crystal & symmetry & functional & remark & volume [A^3/atom] & expt. \\
\hline
Rb2HOCl & #11 & DFT-PBEsol & - & 23.5 & - \\
Zn2HgMgSe2S2 & #8 & r²SCAN+D4 & - & 23.2 & - \\
Cr5Ir4 & I4/mmm & DFT (r2SCAN) & doubtful: two programs disagree under PBEsol & 12.8 & - \\
SrPdAs & Cmcm & SevenNet-0 (machine-learned potential) & - & 24.1 & - \\
antiperovskite SnCa3O & #221 & AM05 & - & 22.0 & volume = 22.59 Å³/atom (diffraction) \\
Sr3LaNi8 & R3m & DFT (r2SCAN) & - & 16.5 & - \\
RhMg2Si & #194 & DFT-PBEsol & - & 16.5 & - \\
Ga3B2P3Sb2 & #160 & DFT-PBEsol & - & 19.3 & - \\
CdMgSSe & #26 & r²SCAN+D4 & - & 25.4 & - \\
PtMoHf2Si2 & #26 & DFT (r2SCAN) & - & 16.3 & - \\
Sr2O5I & #5 & SevenNet-0 (machine-learned potential) & - & 18.8 & - \\
HfSn2SiO6 & #146 & r²SCAN+rVV10 & - & 15.1 & - \\
GaAl3In2Te5Se & #8 & r²SCAN+D3(BJ) & - & 31.8 & - \\
ordered Mo0.75W0.25Pt2 & #71 & EAM (force field) & - & 16.2 & - \\
BaSrGe3 & Cmcm & r²SCAN+D3(BJ)-ATM & - & 28.1 & - \\
CuLiBaAs2 & #129 & SevenNet-0 (machine-learned potential) & - & 21.2 & - \\
Ag6Eu2SrSi6 & #69 & DFT-PBEsol & - & 18.9 & - \\
SrTeO4 (strontium tellurate) & #13 & PET-OMat-S+D3(BJ) (machine-learned potential) & - & 14.8 & SrTeO4 (Pbcn): volume = 15.40 Å³/atom (295 K, diffraction) \\
SrCuZn2Ga & Imm2 & DFT-PBEsol & - & 18.9 & - \\
ZrTl2F6 & #164 & AM05 & - & 17.9 & - \\
PdLaGe2 & #63 & DFT (r2SCAN) & - & 21.2 & - \\
SnY2C & #194 & PET-OMAD-S (machine-learned potential) & - & 21.7 & - \\
CoIrMo2 & #123 & PET-OMat-S (machine-learned potential) & - & 14.0 & - \\
Ge5S2SeTe2 & #8 & DFT-PBEsol & - & 23.4 & - \\